CdBe3Se3Te (R3m) was studied in PBEsol, where its elastic constant C13 equals 36.05 GPa, its elastic constant C33 equals 113.6 GPa, its elastic constant C44 equals 28.68 GPa, its νH equals 0.285, its polycrystalline longitudinal elastic wave velocity vl equals 4.647 km/s and its vt (polycrystal) equals 2.546 km/s.
ZnGa2PbN4 (Pmm2) was studied in PBEsol (remark: without LO-TO splitting), where its highest-frequency Γ mode without LO–TO splitting equals 643 1/cm.
Al5P4As (I-4) was studied in mBJ, where its harmonic average of the effective mass of holes over crystal directions equals 0.399 mₑ.
SnSb2Te4 (R-3m) (biaxially strained by +2.4% in the (0001) plane) was studied in r2SCAN+rVV10 (remark: without LO-TO splitting), where its highest-frequency Γ mode without LO–TO splitting equals 159 1/cm. In the lab, unstrained SnSb2Te4 (rhombohedral septuple-layer, R-3m) shows a highest zone-centre phonon of 162.4 cm⁻¹ (single crystal, 300 K, Raman).
Within r2SCAN, BaAuO4 (P-1) is found to have an E_form of -1.10 eV atom⁻¹.
Within HSE06, MgCd2HgTe4 (P-42m) (at a pressure of 2 GPa) is found to have a cell volume per atom of 33.4 Å³/atom.
Within SCAN+rVV10, wolframite-type magnesium tungsten oxide (P2/c) ((001) biaxial strain, ε∥ = +2%, ε⊥ = 0) is found to have an energy difference ΔE with respect to the unstrained lattice of 8.368 meV per atom and an average of the two in-plane principal stresses (tension taken as positive) of 6.343 GPa.
CrAuSe4 (P2/m) was studied in rVV10+SOC, where its N(E) within ~0.4 eV of EF equals 0.233 states/eV per atom, its maximum local spin moment equals 2.844 μ_B and its largest single-atom μ_orb (magnitude) equals 0.009 μ_B.
iridium dioxide (P4_2/mnm) (-3% uniaxial deformation along [001]) was studied in SevenNet-0 (machine-learned potential), where its energy difference ΔE with respect to the unstrained lattice equals 6.970 meV per atom and its σ (uniaxial, tension positive) equals -6.677 GPa.
Within PET-OMat-S (machine-learned potential), Sn3Pb3Si2 (P3m1) (biaxially strained by +0.5% in the (0001) plane) is found to have a cell volume per atom of 34.7 Å³/atom.
Within r2SCAN, MgZnO2 (I4_1/amd) is found to have a cell volume per atom of 9.5 Å³/atom.
Ca2HgPb (Fm-3m) (cell parameters taken from Ca2HgGe) was studied in LDA, where its N(E) within ~0.2 eV of EF equals 0.233 states/eV per atom and its average Fermi velocity equals 4.907 10⁵ m/s.
Sn2SiC3 (Imm2) was studied in r2SCAN, where its E_form equals 0.41 eV atom⁻¹.
InGaAs2 (Cm) (+1.5% biaxial strain in the (001) plane, other dimensions held) was studied in HSE06, where its theoretical electronic band gap equals 0.49 eV. In experiments on Ga0.5In0.5As (alloy, F-43m), the band gap is 0.72 eV (polycrystal, 300 K, direct, n = 5e16 to 2.5e18 cm-3, photoconductivity).
Within PBEsol, Al5P4Sb (I-4) (biaxially strained by -1.5% in the (001) plane) is found to have a lowest q = 0 optical phonon frequency ν_opt (minus sign if imaginary) of 110.4 1/cm, a κl,avg (300 K) of 24.30 W/(m K), a phonon thermal conductivity perpendicular to the c-axis at 300 K of 24.43 W/(m K), a κL,c(300 K) of 24.05 W/(m K) and a lattice thermal conductivity (κxx + κyy + κzz)/3 at 300 K with one isotope per element of 24.52 W/(m K).
Within HSE06, Ge2SiC (P3m1) is found to have a N(E) within ~0.4 eV of EF of 0.078 states/eV per atom.